ferroelectric orthorhombic zirconium(IV) oxide (+1.5% [001] uniaxial strain) was studied in DFT (PBE), where its atomic volume equals 11.7 Å^3/atom. As measured, unstrained ZrO2 (Pca21) has a volume of 11.28 Å³/atom (diffraction).

Within DFT (PBEsol), ZrAl (space group P4/mmm, tetragonal) (+0.8% [001] uniaxial strain) is found to have an atomic volume of 18.8 Å^3/atom.